First-principles data

formula	symmetry	system	lab value	method	remark	result
Nb5CN4	R-3m	at 3 GPa	-	r2SCAN	-	change in volume -0.942 %
Sr2ZrTiO6	Amm2	-	-	r2SCAN	doubtful: it includes the strain energy of another functional's geometry	formation energy -3.53 eV/atom
R8 silicon	-	-	Si (Fd-3m): volume = 20.02 Å³/atom (298 K, diffraction)	PBE	-	volume 18.3 Å³/atom
GeO4Si	Cmmm	-	-	PBE	-	bulk modulus 244 GPa
GeSiTaZr	Pmm2	-	-	PW91	doubtful: it includes the strain energy of another functional's geometry	formation energy -0.31 eV/atom
Cd2SSe	Pm	-1.5% uniaxial strain along [100]	-	HSE06@PBE	-	computed band gap 1.60 eV
CdO3Zn2	Cmc2_1	(001) in-plane biaxial strain of +3%	-	HSE06@PBE	-	computed smallest direct gap 1.838 eV
silver metaphosphate (AgPO3)	R3m	-	-	LDA	-	mean electron effective mass 0.43 m_e